CsCl-type VMn: theory against experiment

Volume
- calculated, OFR2: 11.51 Å³/atom
- calculated, MACE-MPA-0 (machine-learned potential): 11.88 Å³/atom
- calculated, PET-OMat-S (machine-learned potential): 11.85 Å³/atom
- calculated, SevenNet-l3i5 (machine-learned potential): 11.88 Å³/atom
- calculated, LDA: 11.12 Å³/atom
- calculated, MS2: 11.63 Å³/atom
- calculated, PET-MAD-S 1.6 (machine-learned potential): 11.7 Å³/atom
- calculated, PBE: 11.92 Å³/atom
- calculated, PBEsol: 11.42 Å³/atom
- calculated, r2SCAN: 13.17 Å³/atom
- calculated, TPSS: 11.58 Å³/atom
- calculated, PET-OMAD-S (machine-learned potential): 11.41 Å³/atom
- calculated, WC: 11.51 Å³/atom
- calculated, vdW-DF-cx: 11.51 Å³/atom
- experiment: 12.19 Å³/atom (diffraction)

Lattice constant a
- calculated, PBEsol: 2.837 Å
- calculated, PBE: 2.872 Å
- calculated, r2SCAN: 2.856 Å
- calculated, LDA: 2.812 Å
- experiment: 2.9 Å (diffraction)
- experiment: 2.904 Å (powder, X-ray Debye-Scherrer)